[r2SCAN meta-GGA] Ruddlesden–Popper O7Sr3Ti2: density = 5.05 g/cm^3, formation energy ΔEcp relative to the most competing phases = -2 meV per atom, cohesive energy of the solid = 6.28 eV/atom
[r2SCAN+rVV10] ZnGaAlTe4 [I-4]: shear modulus = 23 GPa, tensile modulus = 57 GPa
[r2SCAN meta-GGA] CuLi3Ni4 [No. 53]: magnetisation μ_0M computed with the r²SCAN functional = 0.16 T
[r2SCAN meta-GGA] AsHf2Ni [No. 11], (111) facet, spin polarization neglected: E_vac − EF = 3.90 eV
[r2SCAN meta-GGA] Co3Ga2Mn3 [No. 160]: K0 = 145 GPa
[r2SCAN meta-GGA] BaF6Pt [No. 148]: ΔHf = -2.68 eV/atom
[r2SCAN+rVV10] BaS4Sn3 [No. 11]: V/N = 26.1 A^3/atom
[r2SCAN+rVV10] CNNaS [No. 62]: shear modulus = 8 GPa, tensile modulus = 22 GPa
[r2SCAN+rVV10] BaTe2O6 [Cmcm]: shear modulus = 41 GPa, tensile modulus = 107 GPa
[r2SCAN meta-GGA] half-Heusler InLiSn [No. 216]: V/N = 25.2 A^3/atom [measured: volume = 24.80 Å³/atom (diffraction)]
[r2SCAN meta-GGA] Ba3SrCa2Mo2O12 [P-4m2], (113) surface: surface energy = 1.03 J/m^2
[r2SCAN+rVV10] I2Se2 [No. 41], (001) facet: surface energy = 0.20 J/m^2
[r2SCAN meta-GGA] MnTe3V [No. 163]: density = 6.20 g/cm^3, formation energy ΔEcp relative to the most competing phases = 69 meV per atom, cohesive energy of the solid = 3.44 eV/atom, DOS(EF) = 0.75 per eV per atom
[r2SCAN+U] B-phase O2V: shear modulus = 63 GPa, tensile modulus = 169 GPa
[HSE06 hybrid DFT] chalcopyrite AlCuSe2: calculated smallest direct gap = 2.28 eV, calculated band gap in the presence of spin-orbit coupling = 2.24 eV [measured: band gap = 2.7 eV (chalcopyrite, 298 K), band gap = 2.67 eV (295 K)]
[r2SCAN+rVV10] Cl3GeLi [No. 161]: density = 2.57 g/cm^3, formation energy ΔEcp relative to the most competing phases = 23 meV per atom, cohesive energy of the solid = 3.33 eV/atom
[HSE06 hybrid DFT] Rb2Te5 [No. 12]: calculated smallest direct gap = 1.09 eV, calculated band gap in the presence of spin-orbit coupling = 0.75 eV
[r2SCAN meta-GGA] Ti3Al [P63/mmc], (30-31) surface: surface energy = 2.19 J/m^2
[r2SCAN+rVV10] Ag4F5Na [No. 87]: shear modulus = 16 GPa, tensile modulus = 45 GPa
[r2SCAN meta-GGA] BCo2Fe [No. 62]: density = 8.05 g/cm^3, formation energy ΔEcp relative to the most competing phases = 74 meV per atom, cohesive energy of the solid = 5.26 eV/atom, DOS(EF) = 0.59 per eV per atom
[r2SCAN meta-GGA] Nb3Ge [P42/n], (130) surface: surface energy = 2.20 J/m^2
[the RPA on a reaction (on r2SCAN's orbitals)] TlLaSe2 [R-3m]: energy cost of releasing solid selenium (RPA) = 1.44 eV per Se atom
[the RPA on formation and cohesion (on r2SCAN's orbitals)] ordered Ga0.25Al0.75As [No. 215] (remark: from grey As): ACFDT-RPA formation energy = -0.60 eV/atom
[AFQMC on cohesion (with the RPA's size correction)] CuGaTe4Zn2 [No. 121]: E_coh (AFQMC) = 2.83 eV/atom, proportion of the cohesion energy arising from correlation effects = 49 %
[the RPA on the volume (on r2SCAN's orbitals)] Ca2O8Sn3 [No. 12]: volume in the random-phase approximation = 13.81 A^3/atom
[r2SCAN+D4] As4S4 [C2/c]: ΔHf = -0.16 eV/atom [measured: formation enthalpy = -31 kJ/mol for AsS (β, 298.15 K)]
[r2SCAN meta-GGA] As4Mn5 [No. 36]: V/N = 17.3 A^3/atom
[r2SCAN meta-GGA] N5Ta4 [No. 87]: magnetic moment per atom = 0.00 μ_B/atom
[r2SCAN meta-GGA] Co25Al4 [I-43m]: magnetic moment per atom = 1.48 μ_B/atom
[r2SCAN meta-GGA] Al3Ca3O14SbSi2 [No. 150], (01-11) facet (remark: may be polar): surface energy = 1.47 J/m^2
[RPBE against the same mixture relaxed again] BrK3O [No. 221], compare: mixture: energy above the competing-phase mixture (RPBE) = -6 meV per atom
[r2SCAN meta-GGA] Fe7Mn6 [No. 139]: V/N = 12.7 A^3/atom